* Hf₅C₄O (C2/m, #12): r2SCAN bulk elastic modulus 240 GPa
* potassium nitrate phase II: r2SCANh static relative permittivity 4.2; vs experimental value: static permittivity 4.37 (powder, 293 K, radio-frequency dielectric measurement)
* NiMn₂Ti₃(PO₄)₆ (R3, #146): Boltzmann equation in r2SCAN+U (remark: without scattering by spins) ratio of κ_ph along the most conductive direction to that along the least conductive (300 K, Boltzmann equation, r²SCAN+U) 1.15, lowest directional κ_L at 300 K (r2SCAN+U, phonon BTE) 2.12 W m⁻¹ K⁻¹, average lattice thermal conductivity at 300 K (r2SCAN+U) 2.33 W m⁻¹ K⁻¹
* GaSi₂P (R3m, #160): a thermal average over PBEsol's bands (fitted to HSE06's, with spin-orbit coupling) hole conductivity effective mass (HSE06 bands) 0.407 mₑ